Simulation summary

1. Ga2SeTe2 (space group Imm2): r2SCAN volume 30.3 A^3/atom
2. LaNiZnGa2 (space group I-4m2): r2SCAN volume 18.5 A^3/atom
3. CaSbS2Br (space group C2/m): PET-MAD-S 1.6+D3(BJ) (machine-learned potential) volume 26.6 A^3/atom
4. Ag2CdSiS4 (space group I-42m): r²SCAN+D3(BJ)-ATM+SOC volume 22.0 A^3/atom
5. Ir3WO8 (space group Immm): SevenNet-l3i5 (machine-learned potential) volume 11.3 A^3/atom
6. MgCd3S3Se (space group P3m1), +1.2% biaxial strain in the (0001) plane: AM05 volume 25.7 A^3/atom
7. delafossite YCuO2 (space group R-3m), -2% biaxial strain in the (11-20) plane: vdW-DF3-opt1 volume 14.8 A^3/atom
8. YNi2P2 (space group P-3m1): r²SCAN+rVV10 volume 15.5 A^3/atom
9. Li2Cu2TiS4 (space group I-42m): optB86b-vdW volume 18.8 A^3/atom
10. Hg4S3Te (space group Pmn21): r²SCAN+D4 volume 27.8 A^3/atom
11. YCuP2 (space group I-4m2): optB88-vdW volume 18.1 A^3/atom [measured: YCuP2 (Cmme): volume 17.13 Å³/atom (diffraction)]
12. ScCu2YO4 (space group P-3m1): PET-OMat-S (machine-learned potential) volume 14.3 A^3/atom